DFT results

Crystal  Space group  System  Theory  Remark  Result  expt.
NaAg2SbTe4  I-42m  -  r2SCAN  doubtful: it includes the strain energy of another functional's geometry  enthalpy of formation -0.24 eV atom⁻¹  -
HfVO4  #113  spins ferromagnetic  PBE  -  density of states N(E) averaged over approximately EF ± 0.4 eV 0.354 states/eV per atom; spin polarization around the Fermi energy 97.51 %; maximum spin magnetic moment on a single atom 0.805 Bohr magnetons  -
CoNi2RhAl4  Fmm2  -  PBEsol  -  density of states N(E) averaged over approximately EF ± 0.4 eV 0.520 states/eV per atom; spin polarization around the Fermi energy -0.22 %; maximum spin magnetic moment on a single atom 0.412 Bohr magnetons; relative energy vs. Pmmm ordering 6.193 meV per atom  -
LaNiAl3  #107  -  PET-OMat-S (machine-learned potential)  -  G_VRH 43.89 GPa; isotropic Young's modulus in the Voigt–Reuss–Hill (VRH) scheme 111.7 GPa; single-crystal elastic constant C11 138.8 GPa; single-crystal elastic constant C12 36.45 GPa; single-crystal elastic constant C13 65.74 GPa; single-crystal elastic constant C33 126.3 GPa  -
Pd3Sn  #187  +1.2% biaxial strain in the (0001) plane  LDA  -  average volume per atom 16.4 Å³ per atom  unstrained Pd3Sn (Pm-3m): volume 15.61 Å³/atom (diffraction)
NiSiAs  F-43m  -  SevenNet-0 (machine-learned potential)  -  enthalpy of formation -0.20 eV atom⁻¹  -
PbMgSSe  Pmm2  -  PET-OMAD-S (machine-learned potential)  -  bulk modulus B0 36 GPa  -
CdAlInTe4  #82  -  PET-MAD-S 1.6 (machine-learned potential)  -  single-crystal elastic constant C44 22.41 GPa  -
delafossite CuInO2  R-3m  -  r2SCAN  -  calculated energy gap 0.67 eV  -
KMnGeO4  P21  -  PBE+U  -  net spin moment 0.00 μ_B/atom  -
Cd3ZnTe4  #8  -  r2SCAN  -  hole conductivity effective mass (directional harmonic mean) 0.258 m0  -
ScLuF6  #10  -  r2SCAN  -  lowest optical phonon frequency at Γ (imaginary shown as negative) -85.10 cm^-1; ε∞ (isotropic average) 2.492; static refractive index n(0) averaged over directions 1.579  -
SiCN2H5BrCl2  #25  at 2 GPa  HSE06@PBE  -  calculated Eg^dir 1.453 eV  -
dhcp aluminum  -  -  PBEsol  -  bulk modulus B0 82 GPa  Al (Fm-3m): bulk modulus 70 GPa (approximate)
Ta2Nb4CN2  C2  +0.5% uniaxial strain along [001]  PET-OMat-S (machine-learned potential)  -  average volume per atom 13.8 Å³ per atom  -
LiTiPt2  #225  -  MACE-MPA-0 (machine-learned potential)  -  average volume per atom 14.6 Å³ per atom  -
WMoN2  #156  -3% biaxial strain in the (10-10) plane  LDA  -  average volume per atom 11.3 Å³ per atom  -
ZrCl4 (zirconium(IV) chloride)  #13  -  PBE+D3(BJ)  without LO-TO splitting  highest-frequency Γ mode without LO–TO splitting 396 cm^-1  -
Cs2O (caesium oxide)  #58  -  PBEsol  -  average volume per atom 31.6 Å³ per atom  Cs2O (R-3m): volume 33.10 Å³/atom (diffraction)
Li2TaNbO6  R-3  +2.4% uniaxial strain along [1-100], other dimensions held  MACE-MPA-0 (machine-learned potential)  -  strain energy per atom 5.094 meV per atom; uniaxial stress (+ tensile, − compressive) 6.039 GPa  -
LaYAlGaO6  R3  -  SevenNet-0+D3(BJ) (machine-learned potential)  -  enthalpy of formation -3.11 eV atom⁻¹  -
NaCuSe  #129  -  r2SCAN  -  average volume per atom 18.8 Å³ per atom  volume 19.11 Å³/atom (diffraction)
PdNi  #166  -  r2SCAN+rVV10  -  net spin moment 0.59 μ_B/atom  -
Ca2CuSbO4  #123  at 20 GPa  MACE-MPA-0 (machine-learned potential)  -  average volume per atom 11.9 Å³ per atom  -
LaNi2Si2  I4/mmm  -  MACE-MPA-0 (machine-learned potential)  -  enthalpy of formation -0.79 eV atom⁻¹  -
SbNbP2Cl2  #187  on the lattice of SbVP2Cl2  PBE+D3(BJ)  -  mean NN distance 2.647 Å; average Nb-site bond length (6 nearest neighbors) 2.405 Å  -
NaMgSb  #129  -  revTPSS  -  average volume per atom 27.4 Å³ per atom  volume 27.57 Å³/atom (diffraction)
NiIn3  #194  -  PBEsol  -  average volume per atom 23.0 Å³ per atom  -
Ca3Hf3Si2C2  #115  -  PET-MAD-S 1.6 (machine-learned potential)  -  average volume per atom 19.3 Å³ per atom  -
AlB2N2P  #156  -  PBEsol  -  Debye characteristic temperature from elastic data 1022 K  -
cubic STO  #221  -0.5% uniaxial strain along [001]  GW (G0W0@PBE)  -  calculated Eg^dir 3.670 eV  unstrained SrTiO3 (cubic perovskite, Pm-3m): smallest direct gap 3.75 eV
demicheleite-(Br) (bismuth sulfide bromide)  #62  -  PBE+D3(BJ)  -  hole conductivity effective mass (directional harmonic mean) 0.905 m0  -